SnGeTe2 (No. 8); HSE06@PBE; calculated E_gap 0.74 eV
high quartz (SiO2), uniaxial [1-100] strain of +0.75%; DFT (r2SCAN); cell length a 5.089 Å; lattice parameter c 5.523 Å; mass density 2.426 g cm⁻³; average nearest-neighbour interatomic distance 1.609 Å; shortest O–X distance (X in the first shell) 1.609 Å; largest O–ligand distance in the first coordination shell 1.610 Å [lab value: unstrained SiO2 (high-quartz, P6222): a = 5.038, c = 5.46 Å; unstrained SiO2 (β-quartz, P6222): density 2.533 g/cm³]
InGaNSb (No. 25); PET-OMAD-S (machine-learned potential) (remark: without LO-TO splitting); maximum zone-center phonon frequency (no LO-TO splitting) 552 cm^-1
BeCd3S2Se2 (No. 156); DFT (PBE); harmonic mean of the directional hole effective masses 0.362 m_e
TiSi4C5 (No. 160), pressure: 2 GPa; DFT (LDA); ΔV/V_0 -0.900 %
Ag2In2SeTe3 (No. 6), Pm chemical order, 50% hetero-pairs; DFT (PBEsol); atomic volume 31.6 Å³/atom
Cs2TaNbO6 (No. 123); MACE-MPA-0 (machine-learned potential); ΔE_f -2.43 eV per atom
Sc3Al2N5 (No. 71), -0.5% (001) biaxial strain; DFT (PBEsol); m_e* 0.30 m_e
NiMoP2 (No. 194), +2.4% [0001] uniaxial strain, lateral dimensions fixed; DFT (LDA); electronic DOS in a window of about ±0.2 eV centered on the Fermi energy 0.298 states/eV per atom; strain energy 8.534 meV per atom; axial stress under uniaxial loading (tensile positive) 8.575 GPa
Si2GeSn (No. 160), +2.4% [1-100] uniaxial strain, lateral dimensions fixed; DFT (r2SCAN); average nearest-neighbour interatomic distance 2.469 Å; shortest Si–X distance (X in the first shell) 2.411 Å; largest Si–ligand distance in the first coordination shell 2.611 Å
zincite (ZnO); WC; calculated minimum direct band gap 0.904 eV [lab value: band gap 3.44 eV (0 K, direct)]
Hf3WO8 (No. 47), +1% (001) biaxial strain; CHGNet 0.3.0 (machine-learned potential); strain energy 1.869 meV per atom; mean in-plane stress σ_∥ (positive = tensile) 2.869 GPa
In4ScBAs5N (No. 156); DFT (PBEsol); mass density 5.255 g cm⁻³; average nearest-neighbour interatomic distance 2.361 Å; cell length a 4.045 Å; lattice parameter c 20.15 Å; average distance from the B site to its first coordination shell 1.458 Å
NaLaBiI (P4/mmm); PBE+D3; atomic volume 34.8 Å³/atom
SnSe, ultrathin sheet, at the lattice parameters of GeSe; HSE03; conduction band minimum below the vacuum level 3.02 eV
3C-SiC (F-43m); DFT (r2SCAN); relative energy vs. the Cm polymorph -831.7 meV per atom
BAlN2 (P-4m2), -1% biaxial strain in the (001) plane; HSE06@PBE; calculated E_gap 4.53 eV
NaV2O4 (No. 227); DFT (PBEsol); atomic volume 11.0 Å³/atom [lab value: NaV2O4 (C2/c): volume 11.58 Å³/atom (293 K, diffraction)]
PbSnTe2 (No. 123), uniaxial [100] strain of -0.75%; DFT (PBEsol); strain energy 0.292 meV per atom; axial stress under uniaxial loading (tensile positive) -0.392 GPa
ZrSiN2O (No. 9), at the lattice parameters of GeSiN2O; HSE06+D3(BJ)-ATM; calculated E_gap 4.55 eV
SnGeS4 (No. 10), +2.25% shear deformation between [010] and [001]; PBE+D3(BJ); strain energy 1.708 meV per atom; shear stress τ 1.161 GPa
SiGe (Pmma); GW (G₀W₀@PBE); calculated minimum direct band gap 1.061 eV
Mo4AlS8 (F-43m), +1.5% biaxial strain in the (001) plane; MACE-MPA-0 (machine-learned potential); strain energy 3.595 meV per atom; mean in-plane stress σ_∥ (positive = tensile) 2.060 GPa
Mg2Cd2Se3Te (No. 156); SevenNet-0+D3(BJ) (machine-learned potential); elastic tensor component C44 10.06 GPa